{"formula": "ScGa2AlN4", "sg": "No. 8", "xc": "PBE", "atomic volume [Å^3/atom]": 10.0}
{"formula": "rocksalt InN", "experiment": "InN (P63mc): volume 15.39 Å³/atom (diffraction)", "xc": "PBE", "atomic volume [Å^3/atom]": 12.9}
{"formula": "TiMoCN", "sg": "No. 160", "xc": "PBEsol", "atomic volume [Å^3/atom]": 9.9}
{"formula": "Ge2Al2O5", "sg": "No. 164", "xc": "LDA", "atomic volume [Å^3/atom]": 10.6}
{"formula": "Cu6SeS5", "sg": "Cm", "xc": "r²SCAN", "atomic volume [Å^3/atom]": 17.2}
{"formula": "HoMn4In4Sn2", "sg": "No. 121", "xc": "PBE", "atomic volume [Å^3/atom]": 21.1}
{"formula": "SiSn", "sg": "P63mc", "case": "at 4 GPa", "xc": "CHGNet 0.3.0 (machine-learned potential)", "atomic volume [Å^3/atom]": 26.2}
{"formula": "NbMoAs2", "sg": "No. 187", "xc": "AM05", "atomic volume [Å^3/atom]": 16.4}
{"formula": "SnCuO2", "sg": "No. 99", "xc": "PBE+D3(BJ)", "atomic volume [Å^3/atom]": 15.3}
{"formula": "Ti2SiGe", "sg": "No. 47", "xc": "LDA", "atomic volume [Å^3/atom]": 14.4}
{"formula": "Sc2TaVO8", "sg": "I-4", "xc": "PBEsol", "atomic volume [Å^3/atom]": 10.5}
{"formula": "CoAgCu2Al6", "sg": "No. 156", "case": "uniaxial strain ∥ [0001]: -1.6%", "xc": "PBEsol", "atomic volume [Å^3/atom]": 14.7}
{"formula": "IrCo12Ga2Sn", "sg": "No. 123", "xc": "PBE", "atomic volume [Å^3/atom]": 11.9}
{"formula": "hexagonal close-packed Re", "experiment": "volume 14.71 Å³/atom (diffraction)", "xc": "PBE", "atomic volume [Å^3/atom]": 14.8}
{"formula": "Sr2HfSnO6", "sg": "No. 123", "case": "external pressure of 3 GPa", "xc": "PBE", "atomic volume [Å^3/atom]": 13.8}
{"formula": "BaAlGe", "sg": "No. 187", "xc": "r²SCAN", "atomic volume [Å^3/atom]": 28.4}
{"formula": "scrutinyite-type SnO2", "experiment": "SnO2 (P42/mnm): volume 11.91 Å³/atom (diffraction)", "xc": "r²SCAN", "atomic volume [Å^3/atom]": 11.9}
{"formula": "fluorite TiO2", "experiment": "TiO2 (P42/mnm): volume 10.40 Å³/atom (diffraction)", "xc": "r²SCAN", "atomic volume [Å^3/atom]": 9.2}
{"formula": "Sc2WN2O2", "sg": "No. 187", "xc": "MACE-MPA-0 (machine-learned potential)", "atomic volume [Å^3/atom]": 12.5}
{"formula": "PbGeO3", "sg": "No. 155", "experiment": "PbGeO3 (R-3): volume 17.08 Å³/atom (293 K, diffraction)", "xc": "PBE", "atomic volume [Å^3/atom]": 13.5}
{"formula": "Ge2Sn2SeTe3", "sg": "No. 123", "xc": "PBE", "atomic volume [Å^3/atom]": 28.9}
{"formula": "Pb4Sn2Ta2O13", "sg": "No. 44", "xc": "SevenNet-l3i5 (machine-learned potential)", "atomic volume [Å^3/atom]": 14.8}
{"formula": "MoZn3", "sg": "Pm-3m", "xc": "rev-vdW-DF2", "atomic volume [Å^3/atom]": 14.2}
{"formula": "Hg5ZnSSe5", "sg": "No. 6", "xc": "PET-OMat-S (machine-learned potential)", "atomic volume [Å^3/atom]": 28.8}
{"formula": "CdHgS2", "sg": "No. 31", "xc": "Stillinger-Weber (force field)", "atomic volume [Å^3/atom]": 25.0}
{"formula": "B1 YS", "experiment": "volume 20.65 Å³/atom (diffraction)", "xc": "LDA", "atomic volume [Å^3/atom]": 19.7}
{"formula": "Zn3SSeTe", "sg": "No. 156", "case": "(0001) plane strained biaxially by -0.75%", "xc": "PBE", "atomic volume [Å^3/atom]": 24.1}
{"formula": "SrPbO2", "sg": "Pma2", "xc": "revPBE+D3(BJ)", "atomic volume [Å^3/atom]": 17.9}
{"formula": "Ge4SnC3", "sg": "No. 156", "case": "(0001) plane strained biaxially by +1%", "xc": "PBE", "atomic volume [Å^3/atom]": 16.5}
{"formula": "MgZnW2O8", "sg": "P2", "case": "+2% biaxial strain in the (001) plane", "xc": "PBE", "atomic volume [Å^3/atom]": 11.7}
{"formula": "BaBiO2Cl", "sg": "No. 63", "case": "(001) plane strained biaxially by +2%", "xc": "LDA", "atomic volume [Å^3/atom]": 21.1}
{"formula": "GaAl3N4", "sg": "No. 6", "case": "(001) plane strained biaxially by +1.5%", "xc": "PBEsol", "atomic volume [Å^3/atom]": 10.9}